Calculated properties

| compound | symmetry | case | method | remark | result | measured |
|---|---|---|---|---|---|---|
| AlGaN2 | P3m1 | under uniaxial strain of -1.5% in the [1-100] direction | WC | - | hole mass (harmonic mean over directions) 0.581 m_e | - |
| zirconium titanate (ZrTiO4) | I-4m2 | - | GGA-PBEsol | - | hole mass (harmonic mean over directions) 2.645 m_e | - |
| Ge4Te3Se | Pm-3m | - | GGA-PBEsol | - | shear modulus (Hill average) 45.09 GPa; Young's modulus (Hill average) 107.5 GPa; elastic constant C11 175.7 GPa; elastic constant C12 -0.71 GPa; elastic constant C44 27.77 GPa; Poisson's ratio (Hill average) 0.192 | - |
| HgSiN2 | P-6m2 | - | optB86b-vdW | - | density of states within about 0.2 eV of the Fermi level 0.460 states/eV per atom; mean Fermi velocity 3.971 10⁵ m/s | - |
| PtPdSi2 | Pmn21 | ε_biax = -3% in the (001) plane, all other strains zero | TPSS | - | density of states within about 0.2 eV of the Fermi level 0.272 states/eV per atom | - |
| PbCdSSe | P3m1 | under uniaxial strain of -1% in the [11-20] direction | r²SCAN | doubtful | mean electron effective mass 0.28 m_e | - |
| trigonal Te | P3121 | +0.75% biaxial strain in the (0001) plane | PBEsol+D3 | - | energy relative to the unstrained cell 0.482 meV/atom; mean in-plane stress, positive in tension 0.372 GPa | - |
| carbon (C) | Fd-3m | - | GGA-PBE | - | volume 6 Å³/atom | volume = 5.67 Å³/atom (303 K, diffraction) |